With DFT (r2SCAN), we obtain for Cs2MnS2 (Ibam) a formation energy from the elements of -1.34 eV per atom.
With r2SCAN+rVV10, we obtain for BaHgGeSe4 (Ama2) a formation energy from the elements of -0.95 eV per atom.
Calculations on NbMoO3Cl5 (Cm) with r2SCAN+rVV10 yield a formation energy from the elements of -1.77 eV per atom.
Calculations on La3Br2 (P-3m1) with r2SCAN+rVV10 yield a formation energy from the elements of -1.13 eV per atom.
Calculations on Eu4Cr2N5H3 (Pmmm) with DFT (r2SCAN) yield a formation energy from the elements of -0.90 eV per atom.
With DFT (r2SCAN), we obtain for YTl2 (Imma) a formation energy from the elements of -0.27 eV per atom.
Calculations on (SBr2)(POBr3) (P-1) with r2SCAN+D4 yield a formation energy from the elements of -0.49 eV per atom.
Calculations on ZrNi4B2 (P4_2/mnm) with DFT (r2SCAN) yield a formation energy from the elements of -0.48 eV per atom.
With r2SCAN+rVV10, we obtain for SrPbP2Se6 (P2_1) a formation energy from the elements of -0.78 eV per atom.
With r2SCAN+U, we obtain for V3O6(AsO4) (Pc) a formation energy from the elements of -2.05 eV per atom.
Calculations on Lu2AgRuO6 (Pnnm) with DFT (r2SCAN) yield a formation energy from the elements of -2.34 eV per atom.
Calculations on Heusler Ru2TiGa (Fm-3m) with DFT-PBE yield a formation energy from the elements of -0.59 eV per atom.
Measurements on WCl5 (NbCl5 type, C2/m) find a formation enthalpy of -513 kJ/mol. With r2SCAN+U+rVV10, we obtain for WCl5 (C2/c) a formation energy from the elements of -0.91 eV per atom.
Calculations on RbMnF4 (C2/m) with DFT-PBE yield a formation energy from the elements of -2.60 eV per atom.
With r2SCAN+rVV10, we obtain for Ho(OH)3 (R3) a formation energy from the elements of -2.04 eV per atom.
With r2SCAN+U, we obtain for Li2BiFe3O8 (P4_332) a formation energy from the elements of -1.65 eV per atom.
Calculations on Rb2PbBi2 (Ibam) with DFT-PBE yield a formation energy from the elements of -0.20 eV per atom.
With r2SCAN+U, we obtain for CaUMoO6 (P-1) a formation energy from the elements of -3.02 eV per atom.
With DFT (r2SCAN), we obtain for NiRh2O4 (Imma) a formation energy from the elements of -0.93 eV per atom.
With r2SCAN+U, we obtain for Ni2O2(OH) (Cmc2_1) a formation energy from the elements of -1.07 eV per atom.
Calculations on VMo2C2 (Cmc21) with DFT (r2SCAN) yield a formation energy from the elements of -0.31 eV per atom.
With DFT-PBEsol, we obtain for BaPa2O6 (P4/mmm) a formation energy from the elements of -3.53 eV per atom.
With DFT (r2SCAN), we obtain for Hg2As3Cl (C2/c) a formation energy from the elements of -0.27 eV per atom.
In experiments on CsPO3 (P21/c), the formation enthalpy is -1241 kJ/mol (298.15 K, National Bureau of Standards evaluation). Calculations on CsPO3 (P2_12_12_1) with r2SCAN+rVV10 yield a formation energy from the elements of -2.50 eV per atom.
Calculations on Mn3Cr3Se8 (R-3m) with r2SCAN+rVV10 yield a formation energy from the elements of -0.86 eV per atom.
With r2SCAN+rVV10, we obtain for Ag5I4Br (Immm) a formation energy from the elements of -0.29 eV per atom.
With DFT (r2SCAN), we obtain for Gd2Cl3 (C2/m) a formation energy from the elements of -2.13 eV per atom.
Calculations on CaNiO3 (Pnma) with DFT (r2SCAN) yield a formation energy from the elements of -1.92 eV per atom.
With r2SCAN+rVV10, we obtain for Cs2AuP7 (P1) a formation energy from the elements of -0.34 eV per atom.
With DFT-PBE, we obtain for Mn2Hf3O8 (C2/m) a formation energy from the elements of -2.69 eV per atom.
Measurements on AgI (phase not stated) find a formation enthalpy of -61.84 kJ/mol, or -0.3205 eV/atom (298 K). Calculations on AgI (P-3m1) with r2SCAN+rVV10 yield a formation energy from the elements of -0.27 eV per atom.
With DFT (r2SCAN), we obtain for TlTaS3 (Pnma) a formation energy from the elements of -0.96 eV per atom.